The (11-20) face of ordered In0.5Ga0.5Te (R-3m, No. 166) (4.3 Å film) was studied in DFT (PBEsol), where its computed smallest direct gap equals 0.439 eV.

Within HSE06@PBE, the (10-10) surface of wurtzite CdS (P63mc) (14.6 Å film) is found to have a computed smallest direct gap of 2.198 eV. When bulk CdS (P63mc) is measured, the band gap is 2.42 eV.

A film, in (001) orientation, of SrS (about 12 Å thick, with Ba for the outermost Sr) was studied in DFT (PBE), where its computed smallest direct gap equals 2.244 eV.

The (11-20) face of wurtzite CdTe (9.2 Å film) was studied in DFT (PBEsol), where its computed smallest direct gap equals 1.637 eV. Experiment gives CdTe (P63mc) a band gap of 1.47 eV (film, UV-Vis absorption).

The (010) face of ordered Sn0.5Si0.5O2 (Cmmm, No. 65) (9.8 Å film) was studied in r2SCAN meta-GGA, where its computed smallest direct gap equals 2.089 eV.

Within PBEsol+D3(BJ), the (001) surface of Cs3HF2 (Immm) (12.8 Å film) is found to have a computed smallest direct gap of 3.162 eV.

Within r2SCAN meta-GGA, a 2D form of 2H-SnS2 (4 layers) is found to have a computed smallest direct gap of 1.890 eV. Experimentally, bulk SnS2 (CdI2 type (C6), P-3m1) has a smallest direct gap of 2.88 eV (direct transition, optical absorption).

Within DFT (PBEsol), ordered InTe0.5S0.5 (Pmn21, No. 31) is found to have a computed smallest direct gap of 1.119 eV.

The (110) face of Ba2Te3 (I41md, No. 109) (9.4 Å film) was studied in DFT (PBE), where its computed smallest direct gap equals 1.007 eV.

Within AM05, a 2D form of W2MoS6 (Cm, No. 8) (3 layers) is found to have a computed smallest direct gap of 1.516 eV.

The (010) surface of InAl3As4 (Cm) (6.1 Å film) was studied in DFT (PBE), where its computed smallest direct gap equals 0.396 eV.

Within DFT (PBEsol), the (100) surface of BaClBr (P4/nmm) (12.3 Å film) is found to have a computed smallest direct gap of 4.621 eV.

Cs2O (R-3m, No. 166) was studied in r2SCAN meta-GGA, where its computed smallest direct gap equals 1.242 eV. Experiment gives Cs2O (R-3m) a smallest direct gap of 2.2 eV (powder, 4.2 K, optical absorption).

The (010) face of ordered Hf0.5Zr0.5O2 (P21/m, No. 11) (3.6 Å film) was studied in PBE0@PBE, where its computed smallest direct gap equals 6.211 eV.

ScBi2SbTe6 (Cm, No. 8) was studied in PBE+D3(BJ), where its computed smallest direct gap equals 0.715 eV.

A 2D form of ordered W0.5Mo0.5Se2 (Pmma, No. 51) (1 layer) was studied in HSE06 hybrid DFT, where its computed smallest direct gap equals 2.077 eV. Experiment gives bulk W0.5Mo0.5Se2 (alloy, P63/mmc) a smallest direct gap of 1.6 eV (80 K, reflectance).

The (11-20) surface of LaYO3 (P3m1) (7.6 Å film) was studied in HSE06@PBE, where its computed smallest direct gap equals 4.573 eV.

Within HSE06 hybrid DFT, the (11-20) face of TiSiC2 (R3m, No. 160) (7.9 Å film) is found to have a computed smallest direct gap of 1.594 eV.

Within HSE06@PBE, the (11-20) face of Y2OTe2 (P-6m2, No. 187) (8.0 Å film) is found to have a computed smallest direct gap of 1.926 eV.

Within revPBE+D3(BJ), a (11-20) film of In2PSb (about 9 Å thick ({110} on the underlying cubic axes), with Bi for the outermost Sb) is found to have a computed smallest direct gap of 0.894 eV.

Sb2Se3 (Pnma, No. 62) was studied in HSE06@PBE, where its computed smallest direct gap equals 1.258 eV. Experimentally, Sb2Se3 (Pnma) has a smallest direct gap of 1.17 eV (orthorhombic, 298 K).

Within HSE06 hybrid DFT, the (111) face of Si (12.6 Å film, hydrogen-capped) is found to have a computed smallest direct gap of 2.448 eV. Experimentally, bulk Si (diamond, Fd-3m) has a smallest direct gap of 3.4 eV (approximate).

Within DFT (PBE), the (110) face of GeSe2 (I-42d, No. 122) (15.0 Å film) is found to have a computed smallest direct gap of 1.412 eV. Experimentally, bulk GeSe2 (P21/c) has a band gap of 2.5 eV (crystalline).

The (111) face of cubic Ag2O (Pn-3m, No. 224) (5.4 Å film) was studied in DFT-LDA, where its computed smallest direct gap equals 0.702 eV. When bulk Ag2O (Pn-3m) is measured, the band gap is 1.2 eV (approximate value).